Calculated properties

| Crystal | Space group | Functional | Remark | Formation energy from the elements [eV/atom] | observed |
|---|---|---|---|---|---|
| L21 Ni2MnGa | - | PBE+D3 | - | -0.30 | formation enthalpy = -119 kJ/mol (give or take 0.04, by high-temperature direct reaction calorimetry) |
| cubic Laves phase YIr2 | - | DFT (r2SCAN) | - | -0.87 | formation enthalpy = -178.2 kJ/mol, or -0.6156 eV/atom (powder, direct synthesis calorimetry at 1473 K) |
| EuIG (EuIG) | - | revPBE | - | -1.81 | - |
| CsCl-type iron monoaluminide | - | LAK | - | -0.10 | formation enthalpy = -50 kJ/mol (B2) |
| omeiite (OsAs2) | Pnnm | rVV10 | - | -0.13 | - |
| potassium vanadium trioxide | Pbcm | RPBE | - | -2.28 | formation enthalpy = -1170 kJ/mol (orthorhombic) |
| trinickel phosphide | I-4 | r2SCAN0 | - | -0.41 | formation enthalpy = -50.2 kcal/mol (298 K) |
| rhombohedral potassium iodate | - | hybrid DFT (HSE06) | - | -0.85 | KIO3 (monoclinic): formation enthalpy = -121.5 kcal/mol (298 K) |
| niobium triselenide | P21/m | vdW-DF2 | - | -0.60 | - |
| orthorhombic diruthenium trisilicide | - | hybrid DFT (HSE06) | - | -0.80 | - |
| cubic Laves phase HoRh2 | - | OFR2 | - | -0.76 | - |
| disodium trititanate | P21/m | PET-OMATPES (a learned potential that was trained on r2SCAN), at its own relaxed structure and not DFT's | - | -2.99 | formation enthalpy = -3479.8 kJ/mol, or -3.0055 eV/atom (monoclinic, 298.15 K) |
| ilmenite-type sodium metabismuthate | - | B3LYP | - | -1.16 | - |
| antifluorite dipotassium telluride | - | DFT (PBE) | - | -1.04 | - |
| K4Nb2S11 | Pca21 | HSEsol | - | -1.03 | - |
| rutile ZnF2 | P42/mnm | DFT (LDA) | - | -2.50 | formation enthalpy = -764.4 kJ/mol, or -2.641 eV/atom (298 K, fluorine bomb calorimetry) |
| aluminium tribromide | P21/c | BLYP | it relaxed far from the starting structure | -1.28 | formation enthalpy = -125.8 kcal/mol (298 K) |
| Rb3Nb2AsSe11 | Cc | revPBE | - | -0.72 | - |
| orthorhombic Ni4B3 | - | DFT (r2SCAN) | - | -0.28 | formation enthalpy = -179.1 kJ/mol (orthorhombic, 298 K) |
| GGG garnet | - | r2SCANh | - | -2.79 | - |
| Na3VB6O13 | P212121 | DFT (PBE) | it relaxed far from the starting structure | -2.37 | - |
| L21 Pd2HfAl | - | MACE-MPA-0 (a learned potential that was trained on PBE), at its own relaxed structure and not DFT's | - | -0.83 | - |
| CdCl2 | R-3m | hybrid DFT (HSE06) | - | -1.24 | formation enthalpy = -391.5 kJ/mol (C19, 298.15 K) |
| monoclinic MoO2 | P21/c | PET-OMATPES (a learned potential that was trained on r2SCAN), at its own relaxed structure and not DFT's | in space group P4_2/mnm | -2.00 | formation enthalpy = -583.7 kJ/mol, or -2.0164 eV/atom (298 K, nonstoichiometric compound) |